First-principles data

Sc2As in P4/nmm was studied in DFT-PBEsol, where its bulk modulus B equals 91 GPa.

Within MACE-MPA-0 (machine-learned potential), MgCd4S3Te2 in R3m, no. 160 is found to have a bulk modulus B of 41 GPa.

Within DFT-PBEsol, BaTl2S2Se2 in Cccm, no. 66 is found to have a bulk modulus B of 29 GPa.

Experimentally, CaMnSi2O6 (C2/c) has a bulk modulus of 97.3 GPa (single crystal, high-pressure single-crystal X-ray diffraction). CaMnSi2O6 in R-3, no. 148 was studied in PET-OMat-S (machine-learned potential), where its bulk modulus B equals 80 GPa.